Computed values

HSE06 hybrid DFT predicts that PtO2 [Fd-3m] has a volume of 14 Å³ per atom.

r2SCAN+rVV10 predicts that cobalt hydroxide [P2₁2₁2₁] has an energy of formation of -1.1 eV per atom. In experiments on Co(OH)2 (P-3m1), the formation enthalpy is -539.7 kJ/mol (298 K, pink form).

r2SCAN meta-GGA predicts that Ba₂YWO₆ [Fm3̄m] (remark: the magnetic order is undecided) has a largest atomic moment of 0.25 μB, a magnetisation of 0.00 T, a size of the spin polarisation at Fermi level of 0.0 % and a lead of parallel spins over the best other order of -14 meV per magnetic atom.

r2SCAN+rVV10 predicts that MgSiO2(OH)2 [P21/c] has a density of 3.50 g/cm³, an energy above competing phases of 126 meV/atom and a cohesive energy of 5.08 eV/atom. In the lab, MgSiO2(OH)2 (phase H, Pnnm) shows a density of 3.466 g/cm³.

HSEsol gives AgAlP₂Se₆ [C2] an energy of formation of -0.4 eV per atom.

r2SCANh gives CuBS₂ [C222] a calculated least direct gap of 2.64 eV, a density of 4.09 g/cm³ and an energy above competing phases of 43 meV/atom. In the lab, CuBS2 (I-42d) shows an optical gap of 3.61 eV (at an unstated temperature, by diffuse reflectance, on a powder).

DFT (PBE) gives Na₃RuO₄ [P2/c] a net moment of 0.0 μB per atom.

HSE06 hybrid DFT gives BaCa₂N₂ [P3̄m1] a calculated band gap of 2.1 eV.